Crystal  Space group  Case  Method  Remark  Result  measured
Bi10NbTiLa6  P-31m, #162  +1% biaxial strain in the (0001) plane  WC  -  average DOS within approximately ±0.4 eV of the Fermi level 0.616 states/eV per atom  -
Cu3AgAl3  P1  P1 order with 50% unlike pairs  PET-OMAD-S (machine-learned potential)  -  average volume per atom 13.7 Å³/atom  -
Fe4Au2Ag  Cmmm, #65  -  PET-OMat-S (machine-learned potential)  -  ΔHf 0.20 eV atom⁻¹  -
ZnAgCsSe2  Cmme, #67  -  DFT (PBEsol)  -  ΔHf -0.71 eV atom⁻¹  -
anatase titanium dioxide  I41/amd, #141  -3% biaxial strain in the (001) plane, other dimensions held  WC  -  calculated minimum vertical band gap 2.635 eV  unstrained TiO2 (anatase, I41/amd): smallest direct gap = 3.5 eV
Al3Pt2Ta  P4/mmm, #123  -  MS0  -  calculated energy band gap 0.00 eV  -
In6N4PAs  P3m1, #156  -  SevenNet-0 (machine-learned potential)  -  bulk elastic modulus 79 GPa  -
Ga4InHgSe8  P-42m, #111  -  DFT (PBEsol)  -  lowest optical phonon frequency at Γ (imaginary shown as negative) 32.08 1/cm  -
SbIr7  Fm-3m, #225  -  SevenNet-0 (machine-learned potential)  -  elastic-constant Debye temperature TD 218.3 K  -
Lu3AlO  Pm-3m  -  DFT (PBEsol)  -  average volume per atom 18.9 Å³/atom  -
Hf6NO  P-3, #147  +1% biaxial strain in the (0001) plane  hybrid DFT (HSE06)  -  calculated energy band gap 0.00 eV  -
Co2Mn13  C2/m, #12  at 7.5 GPa  DFT (r2SCAN)  doubtful  average volume per atom 12.6 Å³/atom  -
ordered Mg0.5Hg0.5Se  Pm, #6  -  hybrid DFT (HSE06)  -  ρ 5.710 g/cm^3; mean nearest-neighbor separation 2.602 Å  -
Mo2ZrSiC4  P3m1, #156  +1% biaxial strain in the (11-20) plane, other dimensions held  DFT (PBEsol)  -  average DOS within approximately ±0.2 eV of the Fermi level 0.349 states/eV per atom; ΔE vs. the undeformed cell 3.178 meV atom⁻¹; ⟨σ∥⟩ (tension positive) 4.123 GPa  -
CuSr  R-3m, #166  +0.75% biaxial strain in the (0001) plane  DFT (PBEsol)  -  average volume per atom 29.9 Å³/atom  -
CsCl-type RuV  -  +1.2% uniaxial strain along [111]  DFT-LDA  -  average volume per atom 13.0 Å³/atom  unstrained RuV (Pm-3m): volume = 13.37 Å³/atom (diffraction)